DFT results

C54 RuAl2, +3.6% uniaxial strain along [010]; DFT-PBEsol; energy difference ΔE with respect to the unstrained lattice: 15.28 meV per atom; σ_uniaxial (tensile > 0): 9.485 GPa
Pu3Ge [#99]; PET-OMat-S (machine-learned potential) (remark: doubtful); G_VRH: 38.89 GPa; Young's modulus E in the Hill approximation: 86.34 GPa; elastic tensor component C11: 62.51 GPa; elastic tensor component C12: 24.15 GPa; elastic tensor component C13: 24.22 GPa; elastic tensor component C33: 62.01 GPa
Y4IrTe3 [#65], Imma order; DFT-r2SCAN; ρ_calc: 6.729 g/cm³; mean nearest-neighbour (NN) spacing: 2.930 Å; cell parameter a: 8.843 Å; cell length b: 12.31 Å; c-axis lattice parameter: 4.219 Å
LaAgSeSO8 [P3m1], +2.4% biaxial strain in the (0001) plane; HSE06+BSE (remark: doubtful); binding energy of the lowest zero-momentum exciton: 1.633 eV; n at 589 nm including e–h interaction: 1.734
Na2La2SbCl5 [I4/mmm], at 2 GPa; r2SCAN+D3(BJ); volume per atom: 31.0 Å3/atom
chalcostibite CuSbS2, at 1.5 GPa; DFT-PBEsol; volume per atom: 19.6 Å3/atom [observed: CuSbS2 (Pnma) at ambient pressure: volume = 20.69 Å³/atom (diffraction)]
Ir7Pd2 [P-62m]; MGGAC; density of states N(E) averaged over approximately E_F ± 0.2 eV: 1.284 states/eV per atom
TiTa15 [#221]; DFT-PBEsol; density of states N(E) averaged over approximately E_F ± 0.4 eV: 1.362 states/eV per atom; G_VRH: 60.69 GPa; Young's modulus E in the Hill approximation: 165.4 GPa; elastic tensor component C11: 263.0 GPa; elastic tensor component C12: 168.6 GPa; elastic tensor component C44: 71.85 GPa
Bi2Pb2O7 [#227]; MACE-MPA-0 (machine-learned potential); bulk modulus: 127 GPa
UBi2O6 [#164]; LDA+U; computed electronic band gap: 2.25 eV
Ni3Ag2Cu2 [#107]; DFT-PBEsol; formation energy from the elements: 0.13 eV/atom
PbZnSeTe [Cc], on the lattice of CdZnSeTe; DFT-HSE06; computed minimum direct energy gap: 1.494 eV
SiSSe [#25]; rev-vdW-DF2 (remark: doubtful: it relaxed to a cell whose proportions differ from the given one's by over 8%); G_VRH: 14.91 GPa; Young's modulus E in the Hill approximation: 38.65 GPa; Poisson's ratio (Hill): 0.296
FePt6Cu [#123]; BLYP; net magnetization: 0.52 μ_B/atom [observed: FePt6Cu (alloy, Pm-3m): saturation moment per atom = 0.5125 μB (5 K, SQUID magnetization at 5 T)]
Ga2AlAsSe3 [#8]; PET-MAD-S 1.6 (machine-learned potential); bulk modulus: 41 GPa
Sc4WMn5 [#123]; DFT-r2SCAN (remark: doubtful); volume per atom: 18.2 Å3/atom
Cs2MoBr5I [#107]; mBEEF; highest spin moment of any atom: 1.775 μB
CrAu2 [#62]; DFT-PBEsol (remark: not the ground state); longitudinal sound velocity v_l (polycrystalline): 3.601 km/s; v_t (polycrystal): 1.660 km/s; θ_D^el: 219.7 K
LiCd2InSe4 [#121], -3% biaxial strain in the (001) plane; DFT-r2SCAN; electron effective mass: 0.17 m_0
MgAg2GeTe4 [#40]; PET-OMAD-S (machine-learned potential); bulk modulus: 42 GPa
Heusler TiRu2Ga; DFT (LDA); density of states N(E) averaged over approximately E_F ± 0.2 eV: 0.865 states/eV per atom; mean magnitude of the group velocity on the Fermi surface: 3.420 10⁵ m/s
PdAuAl2 [C2/m]; PET-MAD-S 1.6 (machine-learned potential); θ_D^el: 287.9 K
Si2C3 [R3m], at 2 GPa; rev-vdW-DF2; density of states N(E) averaged over approximately E_F ± 0.2 eV: 0.140 states/eV per atom
HfTi2Zn2Al2 [#8], Cm order with 70% unlike pairs; HSE12s; density of states N(E) averaged over approximately E_F ± 0.4 eV: 0.545 states/eV per atom